{"compound": "VNbCP", "space_group": "R3m, No. 160", "method": "PBEsol", "cell volume per atom [Å³/atom]": 12.3}
{"compound": "3C-carborundum", "system": "ε_[110] = +2%, uniaxial", "observed": "unstrained SiC (F-43m): volume 10.35 Å³/atom (diffraction)", "method": "PBE+D3(BJ)", "cell volume per atom [Å³/atom]": 10.4}